formula	symmetry	system	expt.	method	result
orthorhombic Ba₂SrTi₃O₉	Pmm2, no. 25	-	-	DFT-r2SCAN	theoretical smallest direct gap 2.734 eV
GeSiO4	C2	-3.6% biaxial strain in the (001) plane, other dimensions held	-	DFT-PBE	mean distance to the nearest neighbour 1.656 Å; shortest distance from Ge to its first shell of neighbours 1.739 Å; longest distance from Ge to its first shell of neighbours 1.758 Å
BaSe	Fm-3m	on the lattice of BaS	-	DFT-r2SCAN	mean distance to the nearest neighbour 3.221 Å; mean distance from the Se site to its 6 nearest neighbours 3.221 Å
orthorhombic germanium(II) selenide	-	-	smallest direct gap 1.21 eV (orthorhombic layered, 300 K, photoreflectance)	HSE06@PBE	theoretical smallest direct gap 1.417 eV